Q: What does DSH give for Ra2ScCuO4 (P4/mmm)?
A: The theoretical largest energy gap near the Fermi level is 4.888 eV and the theoretical HOMO-LUMO energy gap ΔE_HL is 4.888 eV.

Q: What does rMGGAC give for Au substituting for Ag in orthorhombic AgCNS (Pnnm) (1 in 8)?
A: The theoretical largest energy gap near the Fermi level is 3.256 eV and the theoretical HOMO-LUMO energy gap ΔE_HL is 3.256 eV.
Experimentally, AgCNS (C2/c) has a band gap of 3.4 eV (powder, nanostructure, diffuse reflectance).